Crystal; Space group; System; Method; Remark; Volume [Å³/atom]; experiment
FeCoAgPb; #216; -; EAM (force field); -; 17.1; -
rock salt ScAs; #225; -; r2SCAN; -; 20.6; volume = 20.39 Å³/atom (diffraction)
ordered Sn0.5Si0.5O2; #65; +0.5% uniaxial strain along [100]; rigid-ion Morse (force field); -; 10.1; -
monoclinic WO3; #14; +0.8% uniaxial strain along [001]; PBE; doubtful: the cells may differ in a second way, such as a distortion that only some of them made, so their differences needn't come from the stated change; 14.4; unstrained WO3 (P21/c): volume = 13.24 Å³/atom (diffraction)
Sc2InN3; P-3m1; +1% biaxial strain in the (10-10) plane; r2SCAN; -; 12.0; -
SnSi11; #21; -0.8% biaxial strain in the (001) plane; GFN1-xTB (tight binding); -; 17.0; -
BiNbTe4; P21/m; -; vdW-DF-C09; -; 29.5; -
SrCa2F6; #164; -; PBE; -; 14.9; -
Ba2LaSbO6; #148; -2% biaxial strain in the (0001) plane; PBE; -; 16.2; -